Simulation summary

At the DFT (r2SCAN) level, Al2Zr (P6222) shows a density of states within about 0.2 eV of the Fermi energy of 0.994 states/eV per atom.

According to DFT (PBEsol), TaTiRu2 (Pmma) (+0.5% biaxial strain in the (010) plane) has a calculated band-gap energy of 0.00 eV.

At the DFT (r2SCAN) level, ZrHfMg2N4 (P2/m) shows a hole eff. mass (directional harmonic avg.) of 0.482 m₀, an isotropic shear modulus μ (Hill approximation) of 138.5 GPa, an E_Hill of 335.3 GPa, a ν_H of 0.211 and a longitudinal wave velocity of the polycrystalline aggregate of 7.425 km/s.

At the DFT (PBEsol) level, MnLa3Sb5 (P63/mcm) shows an E_form of -0.85 eV atom⁻¹.

At the hybrid DFT (HSE06) level, Ni4Pt (I4/mmm) shows a density of states within about 0.2 eV of the Fermi energy of 0.368 states/eV per atom, a spin polarisation near the Fermi level of -41.91 % and a largest local spin magnetic moment μ_spin of 1.102 μ_B.

At the DFT (r2SCAN) level, RuMnCaGe2 (I-4m2) (spins parallel) shows a net magnetization of 0.58 μB per atom.

According to PBEsol+DMFT, L10 NiFe (P4/mmm) (-2.4% uniaxial strain along [001]) has a largest long-lived d-shell local moment in the paramagnetic state of 2.085 μ_B and a max. instantaneous d moment of 2.500 μ_B.

According to hybrid DFT (HSE06), Hf2Ni2Au (P4/mbm) has a density of states within about 0.2 eV of the Fermi energy of 0.347 states/eV per atom.

According to SG4, Pb2SnCd3As3Sb3 (Cm) has a density of states within about 0.4 eV of the Fermi energy of 0.172 states/eV per atom.

At the PET-OMAD-S (machine-learned potential) level, TlAgRb2F6 (C2/m) shows a volume per atom of 18.0 A^3/atom.

According to hybrid DFT (HSE06), Zn4Cd2Mg6Te3Se9 (Pm) has a calculated E_g^dir of 1.542 eV and a median optical excitation energy of 6.248 eV.

According to rVV10, Sb3S4 (R-3m) has a mass per unit volume of 4.591 g/cc, a mean nearest-neighbour distance of 2.761 Å, a length of lattice vector a of 4.128 Å, a length of lattice vector c of 36.28 Å and an average Sb-site bond length (first coordination sphere) of 2.771 Å.

According to hybrid DFT (HSE06), Mn2CuO4 (Fd-3m) (spins parallel) has a largest local spin magnetic moment μ_spin of 2.492 μ_B.

According to PET-OMat-S (machine-learned potential), SnAl2Fe3 (P-3m1) has an E_form of -0.11 eV atom⁻¹.

At the r2SCAN-L level, CsCl-type CoSi (Pm-3m) shows a density of states within about 0.2 eV of the Fermi energy of 0.729 states/eV per atom, a mean Fermi speed of 2.387 10⁵ m/s, a spin polarisation near the Fermi level of -67.12 % and a largest local spin magnetic moment μ_spin of 0.770 μ_B.

At the DFT (PBEsol) level, Hf2Pt2Co2ZnGa (P-4m2) (at 6 GPa) shows a net magnetization of 0.00 μB per atom.

At the PET-OMat-S (machine-learned potential) level, IrCo2TiSi5 (P3m1) shows a bulk modulus of 168 GPa.

According to r2SCAN+D3(BJ), PtSnHfSe6 (R3) has a volume per atom of 24.8 A^3/atom.

According to DFT (r2SCAN), InNi2Pt (I-4m2) has an E_form of -0.20 eV atom⁻¹.

At the DFT (PBEsol) level, V2C (Pnma) shows a density of states within about 0.4 eV of the Fermi energy of 0.588 states/eV per atom.

According to DFT (PBEsol), Ni3Rh5 (Cmmm) (on the lattice of Cu5Ni3) has a density of states within about 0.2 eV of the Fermi energy of 1.584 states/eV per atom, a spin polarisation near the Fermi level of 1.20 % and a largest local spin magnetic moment μ_spin of 0.231 μ_B.

According to DFT (PBEsol), Bi2Al2Ca (P63/mmc) has a calculated band-gap energy of 0.00 eV.

According to HSE12s, PbCl2-type SnCl2 has a calculated E_g^dir of 3.435 eV. In experiments on it, the band gap is 3.9 eV (300 K, diffuse reflectance).

At the rev-vdW-DF2 level, Bi2Si3O9 (P63/m) shows a hole eff. mass (directional harmonic avg.) of 2.001 m₀.